We ran PBEsol on rhombohedral Ni3Fe (space group R-3m, rhombohedral) (uniaxial strain ε = -1% along [11-20]) and found that its unit-cell parameter c is 24.23 Å, its ρ is 9.169 g/cm^3, its mean NN distance is 2.433 Å, its d_min(Fe–first shell) is 2.433 Å, its first-shell Fe bond distance (max.) is 2.464 Å and its average strain perpendicular to the loading direction is 0.293 %.
We ran PBEsol on tetragonal Ba2ZnN2 (space group I4/mmm, tetragonal) (under biaxial strain of -1% in the (100) plane) and found that its unit-cell parameter c is 12.69 Å, its ρ is 5.678 g/cm^3, its mean NN distance is 2.116 Å, its d_min(Ba–first shell) is 2.565 Å, its first-shell Ba bond distance (max.) is 2.917 Å and its ε⊥ (normal to the (100) plane) is 0.812 %. As measured, unstrained Ba2ZnN2 (I4/mmm) has a = 4.152, c = 13.055 Å (diffraction).
When BaSrO2 (space group R-3m) (-1.2% biaxial strain in the (11-20) plane) is calculated with PBEsol, the unit-cell parameter c is 18.30 Å, the ρ is 5.729 g/cm^3, the mean NN distance is 2.602 Å, the d_min(Ba–first shell) is 2.695 Å, the first-shell Ba bond distance (max.) is 2.715 Å and the ε⊥ (normal to the (11-20) plane) is 0.931 %.
When Ti5Al2C3 MAX phase (under biaxial strain of +1% in the (10-10) plane) is calculated with PBEsol, the unit-cell parameter c is 48.70 Å, the ρ is 4.170 g/cm^3, the mean NN distance is 2.246 Å, the d_min(C–first shell) is 2.055 Å, the first-shell C bond distance (max.) is 2.188 Å and the ε⊥ (normal to the (10-10) plane) is -0.402 %. Experiment gives unstrained Ti5Al2C3 (R-3m) a = 3.064, c = 48.23 Å (powder, X-ray diffraction).
When orthorhombic Pt3Cd3SnSb (space group Pmm2, orthorhombic) is calculated with PBE (remark: doubtful), the unit-cell parameter c is 5.948 Å and the Cd-site bond length averaged over the 12 nearest neighbours is 3.273 Å.
When rhombohedral ordered Hf0.6Ti0.4N (space group R-3m, rhombohedral) (uniaxial strain ε = +1% along [11-20]) is calculated with PBE, the unit-cell parameter c is 38.11 Å, the ρ is 10.58 g/cm^3, the mean NN distance is 2.203 Å, the d_min(Ti–first shell) is 2.174 Å, the first-shell Ti bond distance (max.) is 2.205 Å and the average strain perpendicular to the loading direction is -0.252 %.
We ran PBEsol on trigonal ordered Ga0.75Al0.25N (space group P3m1, trigonal) (under biaxial strain of -0.5% in the (10-10) plane) and found that its unit-cell parameter c is 10.23 Å, its ρ is 5.477 g/cm^3, its mean NN distance is 1.920 Å, its d_min(Al–first shell) is 1.890 Å, its first-shell Al bond distance (max.) is 1.914 Å and its ε⊥ (normal to the (10-10) plane) is 0.324 %.
When tetragonal Ba2ZrTiO6 (space group P4/mmm, tetragonal) (uniaxial strain ε = +2.4% along [100]) is calculated with LDA, the unit-cell parameter c is 4.060 Å, the ρ is 6.262 g/cm^3, the mean NN distance is 2.165 Å, the d_min(Ti–first shell) is 1.975 Å, the first-shell Ti bond distance (max.) is 2.030 Å and the average strain perpendicular to the loading direction is -0.567 %.
When InGa4Sb5 (space group R3m) (-2% biaxial strain in the (0001) plane) is calculated with PBEsol, the unit-cell parameter c is 54.27 Å, the ρ is 5.763 g/cm^3, the mean NN distance is 2.644 Å, the d_min(Ga–first shell) is 2.634 Å, the first-shell Ga bond distance (max.) is 2.646 Å and the ε⊥ (normal to the (0001) plane) is 1.042 %.
When matlockite-type BaFI (space group P4/nmm) (+0.8% uniaxial strain along [100]) is calculated with PBEsol, the unit-cell parameter c is 7.836 Å, the ρ is 5.642 g/cm^3, the mean NN distance is 2.956 Å, the d_min(Ba–first shell) is 2.657 Å, the first-shell Ba bond distance (max.) is 2.674 Å and the average strain perpendicular to the loading direction is -0.315 %. As measured, BaFI (P4/nmm) has a density of 5.45 g/cm³ (Eu-doped). As measured, unstrained BaFI (E0_1 type, P4/nmm) has a = 4.66, c = 7.95 Å.
When tetragonal SrCaRu2O6 (space group I-42m, tetragonal) (uniaxial strain ε = -3% along [100]) is calculated with PBE, the unit-cell parameter c is 8.055 Å, the ρ is 5.918 g/cm^3, the mean NN distance is 2.090 Å, the d_min(Sr–first shell) is 2.560 Å, the first-shell Sr bond distance (max.) is 2.783 Å and the average strain perpendicular to the loading direction is 0.983 %.
When MoPdGe (space group P-62m) (-1.5% biaxial strain in the (10-10) plane) is calculated with PBE, the unit-cell parameter c is 3.874 Å, the ρ is 9.980 g/cm^3, the mean NN distance is 2.501 Å, the d_min(Ge–first shell) is 2.406 Å, the first-shell Ge bond distance (max.) is 2.666 Å and the ε⊥ (normal to the (10-10) plane) is 1.690 %.